compound	symmetry	case	functional	remark	result	experiment
GeBi6Te10	R-3m	biaxial ε_∥ = -3.6%, (0001) plane	GFN1-xTB (tight binding)	-	volume 28.6 Å³ per atom	-
Pd2NiSi4	C2/m	uniaxial strain ∥ [100]: -0.8%	MACE-MPA-0 (machine-learned potential)	-	energy relative to the unstrained cell 0.211 meV/atom; uniaxial stress, positive in tension -0.562 GPa	-
LiCuZnHfS4	P222	+1% uniaxial strain along [010]	HLE16	-	mean electron effective mass 0.76 electron masses	-
Ca2Rh2Zn	Immm	-	MACE-MPA-0 (machine-learned potential)	without LO-TO splitting	highest zone-center phonon frequency 198 cm⁻¹	-
rock-salt GeTe	-	pressure: 8 GPa	LDA	-	calculated band gap 0.00 eV	GeTe (R3m) at ambient pressure: optical gap 0.5 eV
Na2NiO2	Immm	biaxial ε_∥ = -1%, (100) plane	MACE-MPA-0 (machine-learned potential)	-	energy relative to the unstrained cell 1.047 meV/atom; mean in-plane stress, positive in tension -1.266 GPa	-
MnMoP2	P63/mmc	-	r2SCAN-L	-	net magnetic moment 0.53 μB per atom	-
ordered CuIn0.5Ga0.5S2	I-42m	-	HSEsol	-	mean electron effective mass 0.16 electron masses	-
SrMn7O12	Im-3	-	r2SCAN	-	lattice constant a 7.402 Å; density 5.438 g/cm³; mean distance to the nearest neighbour 1.976 Å; shortest distance from Sr to its first shell of neighbours 2.664 Å; longest distance from Sr to its first shell of neighbours 2.664 Å	-
C5FeO5	C2/c	pressure: 8 GPa	HSE06+D3	-	volume 11.7 Å³ per atom	C5FeO5 (C2/c) at ambient pressure: volume 16.01 Å³/atom (diffraction)
CrTiSiC3	P3m1	-	PBEsol	-	net magnetic moment 0.28 μB per atom	-
ScInO3	Pmn21	-	r2SCAN	doubtful	hole mass (harmonic mean over directions) 2.666 m_e	-
Sc3BiO	Pm-3m	-	PBEsol	-	volume 17.6 Å³ per atom	-
LaGe	Cmcm	-	PBEsol	-	transverse speed of sound in a polycrystal 2.406 km/s; elastic Debye temperature 268.8 K	-
Li5HF4	C2/m	-	HSE06	-	calculated band gap 7.92 eV	-
HfTi2Mo2N5	R3m	-	PBEsol	-	density of states within about 0.2 eV of the Fermi level 0.514 states/eV per atom	-
CrMnPd6	P4/mmm	-	GAM	-	calculated band gap 0.00 eV	-
CoNi3Cu4	P4mm	-	PBEsol	-	formation energy 0.04 eV per atom	-
C5H4F2OS2	C2/c	-	r2SCAN+D3(BJ)	doubtful	hole mass (harmonic mean over directions) 3.771 m_e	-
B2PAs	P3m1	biaxial ε_∥ = +2.4%, (0001) plane	PBEsol	without LO-TO splitting	highest zone-center phonon frequency 746 cm⁻¹	-
ordered Sn0.5Ge0.5Se0.25S0.25Te0.5	Pm	-	HSE06	-	calculated smallest direct gap 0.616 eV	-
Ba2SnTe3	C2/c	pressure: 4.5 GPa	LDA	doubtful	mean electron effective mass 0.45 electron masses	-
BaSrAgP	F-43m	-	HLE17	-	calculated band gap 0.57 eV	-
Zr2Nb2CN3	Imm2	-	SevenNet-l3i5 (machine-learned potential)	-	volume 12.3 Å³ per atom	-
Si5C3Ge2	P3m1	-	rev-vdW-DF2	-	volume 14.2 Å³ per atom	-
Cd2Hg3S2Te3	Imm2	at 3 GPa	r2SCAN	-	lattice constant a 4.080 Å; lattice constant b 5.757 Å; lattice constant c 20.70 Å; density 8.698 g/cm³; mean distance to the nearest neighbour 2.797 Å; shortest distance from Hg to its first shell of neighbours 2.729 Å	-
MoPtCo	P21/m	-	HSE06	doubtful: it includes the strain energy of another functional's geometry	formation energy -0.13 eV per atom	-
YCuTe2	C2/m	-	PBEsol	doubtful: the gap is so narrow that the bands may be inverted	mean electron effective mass 0.36 electron masses	-
Yb6TaO12	R-3	-	MACE-MPA-0 (machine-learned potential)	doubtful: this method may have relaxed the cell to another structure than the given one	formation energy -2.74 eV per atom	-
Sc2Cu9Ga	P4/mmm	-	r2SCAN	-	formation energy -0.07 eV per atom	-
In2GaBN4	Amm2	-	PET-OMat-S (machine-learned potential)	-	volume 12.1 Å³ per atom	-
Y3Ga2Al2N7	R3m	-	HSE06	-	density 5.911 g/cm³; mean distance to the nearest neighbour 2.209 Å; lattice constant a 3.178 Å; lattice constant c 53.78 Å; mean distance from the Y site to its 6 nearest neighbours 2.339 Å	-